Within HSE06 hybrid DFT, LiLu(NO3)4 (P1) is found to have a volume of 16.5 Å³ per atom.

WBeB (I4_1md) was studied in r2SCAN meta-GGA, where its volume equals 9.2 Å³ per atom.

MnFeVO5 (Cmc2_1) was studied in r2SCAN+U, where its volume equals 13.1 Å³ per atom.

As measured, Nb3Te4 (P63/m) has a volume of 25.69 Å³/atom (diffraction). Within r2SCAN+rVV10, Nb3Te4 (P6_3/m) is found to have a volume of 26.0 Å³ per atom.

La2SiN2S2 (P-1) was studied in r2SCAN+rVV10, where its volume equals 19.5 Å³ per atom.

As measured, B2S3 (P21/c) has a volume of 20.04 Å³/atom (diffraction). Within r2SCAN meta-GGA, B2S3 (I213) is found to have a volume of 22.4 Å³ per atom.

Within r2SCAN meta-GGA, Mn2Os2O7 (I4122) is found to have a volume of 11.3 Å³ per atom.

Within r2SCAN+U, CuFeCrO3 (P-1) is found to have a volume of 10.3 Å³ per atom.

AlGe2N3 (Pmn2_1) was studied in r2SCAN meta-GGA, where its volume equals 13.0 Å³ per atom.

YCo(BO3)2 (P-31c) was studied in r2SCAN+U, where its volume equals 9.8 Å³ per atom.

Within r2SCAN meta-GGA, SrCa4O5 (I4/m) is found to have a volume of 14.5 Å³ per atom.

Within r2SCAN meta-GGA, Mn3ScO6 (P1) is found to have a volume of 10.5 Å³ per atom.

Al5Sb4P (P-4m2) was studied in r2SCAN+rVV10, where its volume equals 27.2 Å³ per atom.

Within r2SCAN meta-GGA, Ba2AgAu6 (C2) is found to have a volume of 24.6 Å³ per atom.

Within r2SCAN+rVV10, CBi (P-3m1) (NM calculation) is found to have a volume of 23.4 Å³ per atom.

Mg4In14Sb17 (Cm) was studied in r2SCAN meta-GGA, where its volume equals 34.3 Å³ per atom.

LaMoN3 (Pna21) was studied in r2SCANh, where its volume equals 13.0 Å³ per atom.

Within r2SCAN meta-GGA, PtGeO3 (Pmma) is found to have a volume of 13.1 Å³ per atom.

Within r2SCAN+rVV10, Ru2P3 (C2/m) is found to have a volume of 14.4 Å³ per atom.

Within r2SCAN meta-GGA, TiMoGe2 (Pbam) (NM calculation) is found to have a volume of 16.0 Å³ per atom.

Within r2SCAN+rVV10, Fe2HfSe4 (P-3m1) is found to have a volume of 23.1 Å³ per atom.

W2FePd (Cmme) was studied in r2SCAN meta-GGA, where its volume equals 14.8 Å³ per atom.

SrLa2MnO6 (Pmmn) was studied in r2SCAN+U, where its volume equals 13.5 Å³ per atom.

CoAlO3 (C2/m) (NM calculation) was studied in r2SCAN+U, where its volume equals 9.1 Å³ per atom.

NbPTe3Se (Cmmm) was studied in r2SCAN+rVV10, where its volume equals 27.2 Å³ per atom.

Within r2SCAN meta-GGA, CrRhSn2 (P-4n2) is found to have a volume of 21.0 Å³ per atom.

In the lab, Al2O3 (R-3c) shows a volume of 8.47 Å³/atom (diffraction). Within r2SCAN meta-GGA, Al2O3 (P6_1) is found to have a volume of 12.0 Å³ per atom.

Within r2SCAN+rVV10, ScB3S6 (P31c) is found to have a volume of 19.8 Å³ per atom.

Within r2SCAN+U, Mg2FeOsO6 (R3) is found to have a volume of 10.3 Å³ per atom.

Within r2SCAN meta-GGA, Ta7Ge (F4_132) (NM calculation) is found to have a volume of 17.6 Å³ per atom.

Within r2SCAN+U, Na9ZnMn2O3F9 (R3m) is found to have a volume of 12.4 Å³ per atom.

Tl10Se4S (P4/n) was studied in HSE06+D3, where its volume equals 29.3 Å³ per atom.